First-principles data

| crystal | space group | system | experiment | functional | remark | net spin moment [μB/atom] |
|---|---|---|---|---|---|---|
| Mn3CoSi4 | R3 | -3% uniaxial strain along [0001], other dimensions held | - | vdW-DF-cx | - | 0.15 |
| AlRhCo | No. 156 | - | - | DFT (PBEsol) | - | 0.35 |
| TlMn2S2 | No. 139 | - | - | DFT-LDA | - | 0.18 |
| NaKMnF4 | I4mm | - | - | PBEsol+U | - | 0.71 |
| Fe3CrO6 | No. 146 | - | - | vdW-DF-cx | - | 0.74 |
| cobalt blue (CoAl2O4) | - | - | - | optB88-vdW | - | 0.00 |
| CrAgCsF6 | No. 74 | - | - | r2SCAN meta-GGA | - | 0.00 |
| AgFeF4 | Cmmm | -1.5% uniaxial strain along [100] | - | PBE+U | - | 0.00 |
| Nb2VTaS8 | - | nanosheet, under an in-plane biaxial strain of -2.4% | - | DFT (PBE) | - | 0.08 |
| CoY2SrO5 | No. 71 | biaxially strained by +1.2% in the (001) plane | - | DFT (PBEsol) | doubtful: the k-mesh, or the interpolation on it, may be too coarse | 0.24 |
| NiMnAl2 | No. 123 | biaxially strained by -4.5% in the (100) plane | unstrained Ni0.5Mn0.5Al (alloy, Pm-3m): saturation moment per atom = 0.385 μB (4 K, vibrating sample magnetometry) | r2SCAN meta-GGA | - | 0.67 |
| FeBC | No. 186 | - | - | DFT (PBE) | - | 0.89 |
| TiMn3P4O16 | Pm | - | - | r2SCAN meta-GGA | - | 0.54 |
| D03 triiron aluminide | - | - | saturation moment per atom = 1.3 μB | WC | - | 1.40 |
| InFe2Sb | No. 187 | - | - | rSCAN | - | 1.22 |
| Ni3Pd | Cmmm | - | Ni0.75Pd0.25 (alloy, Fm-3m): saturation moment per atom = 0.59 μB | DFT (PBEsol) | - | 0.53 |